## BaHfF6 in Cmme
r2SCAN+rVV10 results
volume per atom: 14.5 Å^3/atom

## ZnMn₂O₄ in Fddd, #70
r2SCAN+U+rVV10 results
volume per atom: 10.7 Å^3/atom
measured: ZnMn2O4 (I41/amd): volume 10.80 Å³/atom (diffraction)